KLaTi2O6 in P4/mmm, no. 123; DFT (LDA); cell parameter a 3.851 Å; cell length c 7.748 Å; mass density 5.344 g cm⁻³; nearest-neighbor distance averaged over all atoms 2.073 Å; shortest bond length from K to its first coordination sphere 2.723 Å; longest K bond length in the first coordination shell 2.847 Å
tricobalt carbide in Pnma, no. 62, -3.6% [100] uniaxial strain, lateral dimensions fixed; DFT-PBEsol; density of electronic states g(E) within roughly 0.4 eV on either side of the Fermi level 1.091 states/eV per atom; degree of spin polarisation around E_F -44.24 %; maximum local spin moment 0.935 Bohr magnetons; axial stress under uniaxial loading (tensile positive) -19.21 GPa
LiSbSe2 in Cm, no. 8, keeping the LiAsSe2 lattice; DFT-PBEsol; nearest-neighbor distance averaged over all atoms 2.604 Å; ⟨d⟩ from the Sb site to its 3 NNs 2.654 Å
LaNi2Zn in P63/mmc; WC (remark: doubtful: the average over energy may be far from the value at the Fermi level itself, and can even change the other way); density of electronic states g(E) within roughly 0.4 eV on either side of the Fermi level 0.624 states/eV per atom
gallium orthovanadate in Cmmm, no. 65; DFT (r2SCAN); calculated direct band gap 0.702 eV
In3GaTe2Se2, nanosheet, uniaxial ΔL/L_0 = +2% along the in-plane direction orthogonal to a shortest lattice vector; SCAN; calculated band-gap energy 1.5 eV
Li2Mg4PtNi in R-3m, no. 166; PET-OMat-S (machine-learned potential); lowest zone-center optical phonon frequency (negative if imaginary) 86.82 1/cm
copper silver sulfide in Cmcm, no. 63; DFT-PBE; volume 19 Å³/atom [experiment: volume 18.00 Å³/atom (diffraction)]